Calculated properties

r²SCAN+rVV10 gives Tl2Cu2SiS4 (Ibam, #72) a change of the mean refractive index with pressure of 20.29 10⁻³ per GPa, a largest stress-optic coefficient of 35.13 per TPa, a largest acousto-optic figure of merit for longitudinal sound of 35.03 10⁻¹⁵ s³/kg and a largest Brillouin figure n⁷p²/ρv of 1285 10⁻⁹ m² s/kg.

r2SCAN gives LaZn2Al2 (I4/mmm, #139) a resistivity at 300 K of a square wire 8 nm wide in r2SCAN of 32.9 μΩ cm and a thermal conductivity of the electrons at 300 K of 53 W/(m K).

r2SCAN gives IrAsS (Pca2_1, #29) a density of 10.13 g/cm³ and a cohesive energy of 5.02 eV/atom. In the lab, IrAsS (pyrite-type derivative) shows a density of 10.23 g/cm³ (298 K, X-ray density).

r²SCAN, averaged at 300 K predicts that NaYGeS4 (P21) has a mean hole mass of 1.43 mₑ.

r2SCAN predicts that CaRhH2 (P4/mmm, #123) has a formation energy of -0.6 eV per atom.

rev-vdW-DF2 predicts that ThCl2 (thorium dichloride) (R-3m, #166) has a volume of 26 Å³ per atom.

r²SCAN+rVV10 gives CuSbSe2 (Cmc21) a net magnetic moment of 0.0 μB per atom.

r2SCAN gives M'-LuTaO4 (P2/c) an electronic permittivity of 4.40, a lowest optical vibration at Γ of 93 cm⁻¹, a highest vibration at Γ, with the longitudinal shift of 830 cm⁻¹ and a mean frequency of the polar vibrations of 170 cm⁻¹. In the lab, it shows an electronic permittivity of 4.18 (M'-type fergusonite, P2/a, ceramic, 300 K, infrared reflectivity fit).

RPBE against the same mixture predicts that WCoB (Pnma, #62) (compare: mixture) has an energy in RPBE above the mixture of its competing phases of -43 meV per atom.

rev-vdW-DF2 gives Bi2Se3 (bismuth(III) selenide) (Imm2, #44) a net magnetic moment of 0.0 μB per atom.

HSE06 predicts that Rb2KBiBr6 (Fm-3m, #225) has a computed least direct gap of 4.29 eV.

r2SCAN gives NiZnAs (F-43m, #216) a resistivity at 300 K of 19 μΩ cm.